First-principles data

GGA-PBE predicts that a (100)-oriented ordered InAs0.6Sb0.4 surface (Imm2) (9.0 Å thick layer) has an electron affinity (EA) of 4.01 eV.

GGA-PBE predicts that PbSn2Ge3Si4 (Pm) has an average distance from Sn to its 4 nearest neighbors of 2.615 Å and an average distance from Pb to its 4 nearest neighbors of 2.679 Å.

rev-vdW-DF2 gives a 2D sheet of antimonselite (antimony selenide) (N = 2 layers) a mean nearest-neighbor separation of 2.687 Å, a vertical distance between the top and bottom atoms of 11.35 Å and a mean layer spacing of 6.058 Å.

r²SCAN predicts that Ta5NbN3 (Cm) has a cell length a of 5.284 Å, a b of 9.173 Å and a unit-cell edge length c of 4.943 Å.

DFT-LDA predicts that a 2D sheet of niobium diselenide (P6_3/mmc) (1L) has a work function Φ of 5.77 eV. In the lab, NbSe2 (P63/mmc) shows a work function of 5.9 eV.

revPBE predicts that a slab model of the (001) surface of Ni4HfAs2 (~8 Å thick, indexed on the ordered crystal's axes, outermost Ni replaced by Fe) has a total magnetic moment per atom of 0.82 Bohr magnetons per atom.

GGA-PBEsol gives SnHfSiGeO8 (Cm) an effective mass of electrons of 0.39 m_0.

SevenNet-0+D3(BJ) (machine-learned potential) predicts that the neutral La vacancy (V(La)) in AgLa3GeS7 (P6_3) (relative to the pure elements, supercell of 24 atoms) has a defect formation enthalpy ΔHf of 8.44 eV.

PET-OMAD-S (machine-learned potential) predicts that Cd2SSe (P4/mmm) has a volume per atom of 21.1 Å^3/atom.

rSCAN gives ordered TiBr1.5Cl2.5 (P1) a theoretical bandgap of 2.28 eV.

PET-MAD-S 1.6 (machine-learned potential) predicts that a neutral C interstitial in delta-MoN (P63mc) (32-atom cell, Mo-rich) has a defect formation enthalpy ΔHf of 3.08 eV.

optB88-vdW gives a (110)-oriented MgAgAs-type PtTiGe surface (6.3 Å thick layer) a work function Φ of 4.55 eV.